Calculated properties

With r²SCAN, we obtain for TiNiBe4 [P-6m2, No. 187] a phonon-limited resistivity at 300 K along the best direction in r2SCAN of 15.62 μΩ cm, a ratio of the highest to the lowest resistivity by direction in r2SCAN of 2.91, a phonon-limited resistivity at 77 K by Ziman's formula in r2SCAN of 3.03 μΩ cm, a rise of the phonon-limited resistivity with temperature at 300 K of 0.42 % per K, a Drude lifetime of the electrons at 300 K in r2SCAN of 10.1 fs and a plasma energy in r2SCAN of 4.17 eV.
Calculations on Pb2SnF6 [P21/c] with HSE yield a computed band gap of 4.54 eV.
Calculations on CaClF3 [Amm2, No. 38] with r²SCAN yield a density of 2.55 g/cm³, an energy above competing phases of 132 meV/atom and a cohesive energy of 3.81 eV/atom.
Calculations on alpha-LaS2 [P2_1/c, No. 14] with r²SCAN yield a formation energy of -2.15 eV/atom. When LaS2 (phase not stated) is measured, the formation enthalpy is -148.3 kcal/mol (298 K).
With HSE, we obtain for Li4MoO5 [I4, No. 79] a computed least direct gap of 4.36 eV.
With r²SCAN, we obtain for MgZrNi2Bi2 [I-42d, No. 122] (temperature: 300, doping: 20) a complexity factor with 10²⁰ electrons per cm³ at 300 K of 3.6, a ratio of the best axis's peak power factor with electrons at 300 K to the worst axis's at that doping of 1.1, a complexity factor with 10²⁰ holes per cm³ at 300 K of 1.3, a ratio of the best axis's peak power factor with holes at 300 K to the worst axis's at that doping of 1.1 and a two-signed Seebeck coefficient at 300 K of 0 μV/K.
With r2SCAN+rVV10, we obtain for BaMgHF3 [Cmc21] a lowest optical vibration at Γ of 64 cm⁻¹, a highest vibration at Γ, with the longitudinal shift of 1303 cm⁻¹ and a mean frequency of the polar vibrations of 105 cm⁻¹.
Calculations on K4AgPbBi2 [Pm, No. 6] with r2SCAN+rVV10 yield a magnetic moment of 0.00 μB/atom.
With r²SCAN, we obtain for CaTiO3 [R3c, No. 161] an energy given off in reacting with ice of 0.00 eV per molecule.
Calculations on WPt [P4/mmm, No. 123] with r²SCAN yield a magnetic moment of 0.00 μB/atom.
With r²SCAN, we obtain for Cu3Zr5Te12 [P2/m, No. 10] a magnetic moment of 0.00 μB/atom.
With r²SCAN, we obtain for Ti2Ni-type Hf2Rh a formation energy of -0.64 eV/atom. Experiment gives Hf2Rh (Fd-3m) a formation enthalpy of -201 kJ/mol, or -0.693 eV per atom (give or take 0.016).